crystal & space group & case & theory & remark & calculated band gap [eV] & experiment \\
\hline
Hg2GeSe4 & I-4 & (100) in-plane biaxial strain of +1.5%, no out-of-plane cell relaxation & HSE06@PBE & - & 1.14 & unstrained Hg2GeSe4 (I-4): band gap 1.17 eV (powder, UV-vis diffuse reflectance) \\
cubic perovskite yttrium orthoaluminate & - & - & DFT (PBE) & - & 2.86 & - \\
L12 Cu3Au & Pm-3m & +2% uniaxial strain parallel to [001] & DFT (PBE) & - & 0.00 & unstrained Cu3Au (Pm-3m): band gap 0 eV (a metal, no gap) \\
TiZrLaLiO6 & P2/m & - & HSE06 hybrid DFT & - & 3.37 & - \\
antiperovskite InTi3N & - & [110] axis strained by +2.25%, remaining dimensions unchanged & r2SCAN meta-GGA & - & 0.00 & - \\
SnSiC2 & P-4m2 & +0.5% biaxial strain in the (100) plane & HSE06@PBE & - & 1.84 & - \\
HgCd2BeTe4 & Pm & - & DFT (PBE) & - & 0.56 & - \\
Ge3Hf3N8 & Imm2 & - & HSE06@PBE & - & 1.79 & - \\
W2NbS5Se & - & isolated sheet, +3% uniaxial strain along the shortest lattice vector, other dimensions fixed & rev-vdW-DF2 & - & 0.00 & - \\
quartz (silica) & P3221 & -2.4% (0001) biaxial strain & HSE06@PBE & - & 7.81 & unstrained SiO2 (α-quartz, P3121): band gap 8.9 eV \\
K2PdBr4 & P4/mmm & - & TPSS & - & 1.38 & optical gap 1.82 eV (single crystal, 8 K, optical absorption) \\
GeSi2O6 & C222 & under 4 GPa & HSE03 & - & 6.08 & - \\
Sn3GeSi2N8 & Pm & -1% uniaxial strain along [001] & HSE06@PBE & - & 2.34 & - \\
InAlO3 & R3c & +2% uniaxial strain along [1-100] & HSE06@PBE & - & 3.98 & - \\
Sn2Mg2SiO8 & C2/m & - & TPSS & - & 2.39 & - \\
B2 RhAl & Pm-3m & at 2.5 GPa & r2SCAN meta-GGA & - & 0.00 & - \\
Sn2SiGe3 & P3m1 & +2% biaxial strain in the (0001) plane, other dimensions held & r2SCAN+rVV10 & - & 0.00 & - \\
Al2NP & P3m1 & (0001) in-plane biaxial strain of +1%, no out-of-plane cell relaxation & DFT-LDA & - & 0.00 & - \\
VMoS4 & - & isolated sheet, +1% in-plane uniaxial strain perpendicular to the shortest lattice vector & optB86b-vdW & - & 0.00 & - \\
strontium magnesium tungstate (Sr2MgWO6) & Fm-3m & - & HSEsol & - & 4.10 & Sr2MgWO6 (I4/m): optical gap 3.6 eV (at room temperature, from the onset of optical absorption) \\
Bi2FeS4 & Pnma & under 3 GPa & r2SCAN meta-GGA & doubtful & 0.53 & - \\
MoW3O12 & I4mm & +0.8% uniaxial strain parallel to [001] & HSE06@PBE & - & 1.99 & - \\
Bi2Se & P-3m1 & - & DFT (PBEsol) & - & 0.00 & - \\
CdSn2ZnO4 & Imm2 & at 6 GPa & HSE06@PBE & - & 0.92 & - \\
ScInO3 & P3m1 & in the LuScO3 lattice & HSE06 hybrid DFT & - & 3.45 & - \\
Ni2IrPtSi4 & Pm & - & DFT-LDA & - & 0.00 & - \\
Sc2Ge2O5 & P-3m1 & - & GW (G₀W₀@PBE) & - & 1.43 & - \\
copper stannate (CuSnO3) & R32 & - & HSE06+D3(BJ) & - & 0.00 & - \\
ZrTiSe2Te2 & - & sheet, +0.75% biaxial strain in its plane & DFT (PBE) & - & 0.00 & - \\
MoW3Se8 & P-6m2 & +1% (0001) biaxial strain & HSE06@PBE & - & 1.21 & - \\
SnSTe & - & isolated sheet, in the MoSTe lattice & DFT (PBEsol) & - & 0.00 & - \\
SnBiSbTe4 & - & sheet & GLLB-SC & - & 1.15 & - \\